Computed values

Q: What does optB88-vdW give for hexagonal ZrWTe₄ (space group P-6m2)?
A: The average volume per atom is 30 Å^3/atom.

Task: estimate the MACE-MPA-0+D3(BJ) (machine-learned potential) result for hexagonal InCsO₂ (space group P6₃/mmc) (at 16 GPa).
Answer: average volume per atom 15 Å^3/atom

Q: What does TPSS give for δ′-niobium mononitride?
A: The average volume per atom is 11 Å^3/atom.
Experiment gives NbN (P63/mmc) a volume of 10.55 Å³/atom (diffraction).

Task: estimate the HSEsol result for rhombohedral InGaZnO₄ (IGZO) (space group R3m) ((0001)-plane biaxial strain: +2%, cell clamped out of plane).
Answer: calculated smallest direct gap 2.724 eV
In experiments on unstrained InGaZnO4 (R-3m), the band gap is 3.27 eV (powder, optical gap).

Q: What does PBEsol give for orthorhombic Ti₃SrBa₂O₉ (space group Amm2) ((001) biaxial strain, ε = +2.4%)?
A: The average volume per atom is 13 Å^3/atom.

Task: estimate the MACE-MPA-0 (machine-learned potential) result for trigonal ordered Ta₀.₅Nb₀.₅C (space group P-3m1).
Answer: GH 196.0 GPa, polycrystalline Young's modulus (Hill) 497.2 GPa, largest normal-mode wavenumber at the simulation cell's Brillouin-zone center 676.7 cm^-1, energy relative to the ordered P3m1 structure 0.484 meV/atom, Voigt-Reuss-Hill Poisson ratio ν_VRH 0.268 and polycrystalline longitudinal sound velocity 7.521 km/s

Q: What does EAM (force field) give for CoNiCu2 (space group P3m1) (-1% biaxial strain in the (0001) plane)?
A: The average volume per atom is 11 Å^3/atom.

Task: estimate the PBEsol result for hexagonal Ru₂Ge (space group P6₃/mmc) (at 4.5 GPa).
Answer: magnetic moment per atom 0.2 μB/atom

Q: What does MACE-MPA-0 (machine-learned potential) give for tetragonal Cu₃Fe₅ (space group I4/mmm)?
A: The ΔEf is 0.1 eV/atom.

Task: estimate the PBEsol result for tetragonal NbAs (niobium arsenide) (space group I4₁md) (+3% [100] uniaxial strain, lateral dimensions fixed).
Answer: calculated band gap 0.0 eV
Experiment gives unstrained NbAs (I41md) a band gap of 0 eV (a metal, no gap).

Task: estimate the r²SCAN result for a sheet of GeBiSbTe₄ (+3% uniaxial strain along the shortest lattice vector) (remark: doubtful: the k-points may have missed a band edge, or a crossing of bands).
Answer: CBM depth below vacuum 4.4 eV

Task: estimate the PBEsol result for rhombohedral MoZrLi₂O₆ (space group R3).
Answer: effective mass of electrons 2.69 m_0